DFT results

| Formula | Space group | Case | Method | Remark | Result | expt. |
|---|---|---|---|---|---|---|
| Sc3SbSe2 | Immm | 0.5 GPa | GGA-PBEsol | - | near-Fermi-level density of states (DOS, window half-width ≈ 0.2 eV) 0.508 states/eV per atom | - |
| A15 Ta3Au | Pm-3n | +1% equibiaxial strain in (001) | GGA-PBEsol | - | atomic volume 18 Å3/atom | unstrained Ta3Au (Pm-3n): volume 17.78 Å³/atom (diffraction) |
| Cd3Se2Te | Pmm2 | - | r²SCAN | - | atomic volume 31 Å3/atom | - |
| MoPd5 | P-62m | - | OFR2 | - | near-Fermi-level density of states (DOS, window half-width ≈ 0.2 eV) 0.983 states/eV per atom | - |
| ordered Ba0.5Ca0.5AuSb | P-3m1 | - | r²SCAN | - | length of lattice vector a 4.721 Å; lattice parameter c 8.759 Å; crystallographic density D_x 8.005 g/cm^3; mean NN distance 2.967 Å | - |
| MnIn2 | P4/mmm | - | r²SCAN | without LO-TO splitting | ω_max(Γ) 220 cm-1 | - |
| ordered Zn0.5Hg0.5Se | Cm | - | HSE | - | formation energy per atom -0.6 eV per atom | - |
| MgScSe2 | P4/mmm | - | GGA-PBEsol | - | θ_D from the mean sound velocity 358.6 K | - |